Calculated properties

compound & symmetry & case & theory & volume [Å³ per atom] & experiment \\
\hline
Re$_2$S$_3$Se & Cm, #8 & - & LDA & 17.8 & - \\
PbCdS2 & P3m1 & - & PBE & 30.7 & - \\
B2 lithium bromide & - & - & PET-OMAD-S+D3(BJ) (machine-learned potential) & 19.7 & LiBr (Fm-3m): volume 20.81 Å³/atom (diffraction) \\
LaBiO3 & R3c & +1% uniaxial strain along [0001] & SevenNet-l3i5+D3(BJ) (machine-learned potential) & 17.0 & - \\